r2SCAN gives Zn7MgS6Se2 (space group P3m1) a calculated bandgap energy of 2.2 eV.
Stillinger-Weber (force field) gives Zn2TeSe (space group P-4m2) (+1% biaxial strain in the (100) plane) a strain energy E_s of 1.993 meV per atom and a mean in-plane stress (negative in compression) of 1.225 GPa.
When unstrained NaNO2 (Imm2) is measured, the volume is 13.92 Å³/atom (diffraction). PBEsol gives ferroelectric NaNO2 (-1.2% biaxial strain in the (100) plane) an average volume per atom of 13 A^3/atom.
In the lab, unstrained LiH (Fm-3m) shows an electronic permittivity of 3.6 (table mostly at 300 K) and a refractive index of 1.9847 (at 589.2 nm, 298 K, prism refraction). PBEsol predicts that rock-salt LiH (-1% biaxial strain in the (001) plane) has a lowest zone-center optical phonon frequency (negative if imaginary) of 602.9 cm-1, a mean high-frequency relative permittivity of 4.755, a long-wavelength index of refraction (isotropic average) of 2.180 and a Δn (n_e − n_o) of 0.027.